DFT results

Within PBE, L10 PdPt (space group P4/mmm) is found to have a frequency of the lowest Γ-point optical mode (negative values denote imaginary frequencies) of 134.0 cm⁻¹.
Si5C3Ge2 (space group Imm2, orthorhombic) was studied in PBE, where its cell volume per atom equals 15.0 Å3/atom.
Within PBE, CdZn3O4 (space group Amm2) (+1.5% biaxial strain in the (001) plane) is found to have an E(ε) − E(0) of 1.353 meV/atom and a mean in-plane stress (negative in compression) of 1.156 GPa.
the zirconium titanium nitride ZrTi2N3 (space group Immm, orthorhombic) was studied in PBE, where its distance from Ti to its farthest first-shell neighbor equals 2.208 angstrom.
L12 Al3Hf (space group Pm-3m, cubic) was studied in MACE-MPA-0 (machine-learned potential), where its Voigt–Reuss–Hill shear modulus equals 68.28 GPa, its isotropic Young's modulus in the Voigt–Reuss–Hill (VRH) scheme equals 171.3 GPa, its elastic modulus C11 equals 182.6 GPa, its elastic modulus C12 equals 83.18 GPa, its elastic modulus C44 equals 84.44 GPa and its isotropic Poisson ratio (VRH) equals 0.255.
Within HSE06@PBE, a freestanding sheet of MoSeTe (-3% uniaxial strain along the shortest lattice vector) (remark: doubtful) is found to have an electron affinity χ of 3.09 eV.
MnAu intermetallic (space group Pm-3m, cubic) was studied in PBEsol (remark: not the ground state), where its bulk modulus B equals 137 GPa.
lonsdaleite (C) (space group P63/mmc) was studied in PBE, where its mass density equals 3.488 g/cm^3, its average nearest-neighbor distance ⟨dNN⟩ equals 1.543 angstrom, its unit cell dimension a equals 2.513 angstrom, its lattice constant c equals 4.182 angstrom and its mean distance between the carbon site and the 4 closest atoms equals 1.549 angstrom. As measured, C (P63/mmc) has a = 2.49, c = 4.144 Å (diffraction). As measured, C (lonsdaleite, P63/mmc) has a density of 3.51 g/cm³.
A freestanding sheet of MoW3S7Te (in-plane εxx = εyy = +2.4%) was studied in PBE, where its electron effective mass m* equals 0.34 m_e.
Within SevenNet-0 (machine-learned potential), Sn2Si3Ge5 (space group Imm2, orthorhombic) (uniaxial [010] strain of +1.5%) is found to have a cell volume per atom of 24.7 Å3/atom.
the ruthenium niobium nitride Ru2Nb3N5 (space group R-3m, rhombohedral) (P = 6 GPa) was studied in LDA, where its average DOS within approximately ±0.2 eV of the Fermi level equals 0.352 states/eV per atom.
Within PW91, the niobium carbide Nb2C (space group P-3m1, trigonal) is found to have an average DOS within approximately ±0.2 eV of the Fermi level of 0.465 states/eV per atom and a Fermi velocity averaged over the Fermi surface of 2.957 10⁵ m/s.
Ga2SeS (space group P-6m2, hexagonal) was studied in PET-OMAD-S+D3(BJ) (machine-learned potential), where its cell volume per atom equals 21.6 Å3/atom.
the manganese oxide MnO2 (space group Fd-3m, cubic) was studied in revTPSS (remark: not the ground state), where its largest atomic spin magnetic moment equals 2.844 μ_B. As measured, MnO2 (rutile, P42/mnm) has an ordered moment of 2.34 μB (for Mn, neutron scattering).
the rubidium lithium titanium oxide RbLiTi4O8 (space group F-43m, cubic) was studied in RPBE, where its total magnetic moment per atom equals 0.08 μ_B/atom.
Within r2SCAN, SnGe2SiO8 (space group C2/m) is found to have a cell volume per atom of 9.5 Å3/atom.
Within r2SCAN, the lanthanum iron silicide LaFeSi (space group P4/nmm, tetragonal) (uniaxial [001] strain of -4.5%) is found to have a cell volume per atom of 19.4 Å3/atom.
AgNbO3 (space group Pm-3m) was studied in revPBE, where its theoretical bandgap equals 1.40 eV. In the lab, AgNbO3 (perovskite) shows a band gap of 2.7 eV (approximate value).
W2NbMoGe2Si6 (space group Pm) (+1% biaxial strain in the (001) plane) was studied in PBEsol, where its cell volume per atom equals 14.2 Å3/atom.
Within PBE+D3, 2H-CdI2 is found to have a ΔEf of -0.95 eV per atom. Experiment gives CdI2 (P-3m1) a formation enthalpy of -203 kJ/mol (CdI2 type).
Cu7Co (space group Pmmm) was studied in vdW-DF-C09 (remark: doubtful: it includes the strain energy of another functional's geometry), where its ΔEf equals 0.09 eV per atom.
A freestanding sheet of indium telluride InTe was studied in PBEsol, where its theoretical bandgap equals 1.68 eV.
L12 PdAu3 (space group Pm-3m) was studied in MACE-MPA-0 (machine-learned potential), where its speed of sound (longitudinal, polycrystalline) equals 3.332 km s⁻¹, its S-wave velocity of the polycrystalline material equals 1.412 km s⁻¹ and its Debye characteristic temperature from elastic data equals 183.6 K.
Within PBE, the sodium lanthanum zirconium oxide NaLaZr2O6 (space group I-42m, tetragonal) (-2% biaxial strain parallel to (001)) is found to have a theoretical bandgap of 3.77 eV.
the gallium aluminum arsenide Ga2AlAs3 (space group P3m1, trigonal) was studied in r2SCAN, where its mass density equals 4.750 g/cm^3, its average nearest-neighbor distance ⟨dNN⟩ equals 2.454 angstrom, its unit cell dimension a equals 4.011 angstrom, its lattice constant c equals 19.63 angstrom and its mean distance between the arsenic site and the 4 closest atoms equals 2.455 angstrom.
Nb4AsP3 (space group C2, monoclinic) (uniaxial [010] strain of +1%) was studied in BLYP (remark: doubtful), where its average DOS within approximately ±0.2 eV of the Fermi level equals 0.157 states/eV per atom.
2H-WSe2 (+2.4% biaxial strain parallel to (0001)) was studied in r²SCAN+rVV10, where its theoretical Eg (direct) equals 1.396 eV. In experiments on unstrained WSe2 (P63/mmc), the smallest direct gap is 1.62 eV (300 K, piezoreflectance).
the lead niobium oxide PbNb2O6 (space group R3, rhombohedral) (-1% biaxial strain parallel to (0001)) was studied in PBE (remark: doubtful), where its hole eff. mass (directional harmonic avg.) equals 2.156 m_e.
Within PBEsol, Hf3ZrO8 (space group C222) is found to have an electron effective mass m* of 0.61 m_e.
InB3N4 (space group P-6m2) was studied in PET-OMat-S (machine-learned potential) (remark: doubtful: it includes the strain energy of another functional's geometry), where its ΔEf equals 0.79 eV per atom.
the niobium nitride NbN (space group P6_3mc, hexagonal) was studied in AM05, where its cell volume per atom equals 12.9 Å3/atom. As measured, NbN (Fm-3m) has a volume of 10.57 Å³/atom (diffraction).
Within MACE-MPA-0 (machine-learned potential), Ca6SiGeO2 (space group Imm2, orthorhombic) (uniaxial [100] strain of +0.8%) is found to have a cell volume per atom of 21.7 Å3/atom.